Simulation summary

* Sr₆MgCd (No. 123), wavelength: 633, thickness: 10: r²SCAN C* 14, integrated solar absorptance A_sol of an optically flat surface 32 %, T_vis (daylight, 10 nm thick film) 62 %, energy width of the hyperbolic regime 0.00 eV, difference in reflectivity between polarization directions at a wavelength of 633 nm 5 points
* Rb(AsF₃)(BF₄) (No. 198), gap: HSE06, wavelength: 193, thickness: 500: r²SCAN with independent particles and HSE06's gap spread in the absorption edge across light polarizations 0.00 eV, α(193 nm) 0.00 per μm, independent-particle electronic dielectric constant 2.00, Abbe coefficient 72.5
* AlPS₄ (No. 112): r²SCAN+rVV10 mass per unit volume 2.14 g/cm3, energy above the convex hull of competing phases -16 meV per atom, atomization energy per atom 3.95 eV/atom
* Ba₂B₃S₆I (No. 155): HSE06, of the electrons alone, at long wavelengths refractive index anisotropy (Δn) 0.324, index of refraction (n) 1.905
* YBiSe (No. 129): PBE mass per unit volume 7.62 g/cm3, energy above the convex hull of competing phases 73 meV per atom, atomization energy per atom 4.31 eV/atom, D(E_F) 0.11 per eV per atom
* LiZnSb (F-43m): r²SCAN highest hole effective mass in any crystal direction 0.26 mₑ, splitting between the top two valence bands at the VBM 0.00 eV, smallest splitting between the lowest and next conduction bands near the conduction band minimum 0.18 eV, closest approach in energy of the top valence band to the next lower band around the VBM 0.00 eV, absolute CBM offset between spin channels 0.00 eV, splitting between the spin-up and spin-down valence band maxima 0.00 eV
* Sr2La2P3H (P4/mmm): HSE06 formation energy from the elements -1.28 eV/atom
* CsRbMoO₄ (No. 156): r²SCAN net magnetization 0.00 μB/atom
* Mg₂Pt (No. 140): isotropic Eliashberg theory in PBEsol isotropic Eliashberg T_c 0.0 K
* BaBr₂ (No. 38): r²SCAN+rVV10 computed E_g 4.46 eV
* Li2TlPb (Fm-3m): r²SCAN net magnetization 0.00 μB/atom
* Heusler Ru₂NbAl: PBEsol, at 300 K with vibrations PBEsol volume at 300 K including vibrational effects 14.46 Å³/atom [experiment: volume 14.43 Å³/atom (diffraction)]
* HfTiSi₄ (No. 38): r²SCAN net magnetization 0.00 μB/atom
* LuSeCl (No. 59): derived from perturbation theory for the dielectric response (r²SCAN) principal refractive index difference n_z − n_y (n_x ≤ n_y ≤ n_z) 0.161
* HfRe (No. 221), wavelength: 800, thickness: 10: PBEsol C* 9, integrated solar absorptance A_sol of an optically flat surface 35 %, T_vis (10 nm film) 35 %, energy width of the hyperbolic regime 0.00 eV
* Cs₄(N₃)₃Br (No. 127): HSE06 computed lowest direct bandgap 5.31 eV